Simulation summary

[HSE06] TaMnPd6 (P4/mmm): mean density of states in a window of roughly ±0.2 eV centred on EF = 0.174 states/eV per atom, spin polarisation near the Fermi level = 15.99 %, highest spin magnetic moment among all atomic sites = 4.500 Bohr magnetons
[MACE-MPA-0 (machine-learned potential)] Ca3Sb2P (P-62m): elastic stiffness c44 = 20.05 GPa, Voigt-Reuss-Hill Poisson ratio ν_VRH = 0.280, longitudinal sound velocity vl (polycrystalline) = 4.255 km s⁻¹, shear sound speed (polycrystalline) = 2.351 km s⁻¹, θD from the mean sound velocity = 251.7 K
[r²SCAN+D3(BJ)] W3MoSe4Te4 (Cm): unit-cell parameter a = 28.29 Å, cell length b = 3.416 Å, unit-cell edge length c = 5.906 Å, density ρ = 8.768 g/cm3, avg. NN distance rNN = 2.593 Å, ∠(a, c) of the conventional cell = 102.0 degrees
[PBEsol] PbNiBiF (P4/nmm), +0.75% [001] uniaxial strain: R(589 nm) = 49.41 %, refractive index at a wavelength of 589 nm = 2.818, optical constant k at λ = 589 nm = 2.776, refractive index at a wavelength of 193 nm = 0.997, optical constant k at λ = 193 nm = 1.887
[PBEsol] CsKAs3 (Fmmm): formation energy from the elements = -0.39 eV per atom
[r²SCAN] AgSbS2 (silver antimony disulfide) (P4mm): volume = 22.1 Å³ per atom; vs experimental value: AgSbS2 (C2/c): volume 23.17 Å³/atom (diffraction)
[r²SCAN] Zr3TiSe8 (Cmmm), +3% [010] uniaxial strain: theoretical bandgap = 0.19 eV
[PET-OMat-S+D3(BJ) (machine-learned potential)] Al2TeS4 (C2/m): lowest q = 0 optical phonon frequency ν_opt (minus sign if imaginary) = 61.20 cm⁻¹
[r²SCAN] beta-cristobalite SiO2 (I-42d) (remark: doubtful: two programs disagree under PBEsol): hole conductivity effective mass (directional harmonic mean) = 3.230 m_0
[PET-OMat-S (machine-learned potential)] Ca2CoRh3 (R-3m): elastic stiffness c44 = 32.48 GPa, Voigt-Reuss-Hill Poisson ratio ν_VRH = 0.318, longitudinal sound velocity vl (polycrystalline) = 4.822 km s⁻¹, shear sound speed (polycrystalline) = 2.490 km s⁻¹, θD from the mean sound velocity = 320.3 K
[DD-r²SCANH] CaMgZn2Se4 (Imm2) (remark: doubtful: a label or description may not fit the structure that was computed): theoretical bandgap = 3.18 eV
[SOGGA11] Zr4NiPd3Sb4 (Fmm2) (remark: doubtful: it includes the strain energy of another functional's geometry): formation energy from the elements = -0.50 eV per atom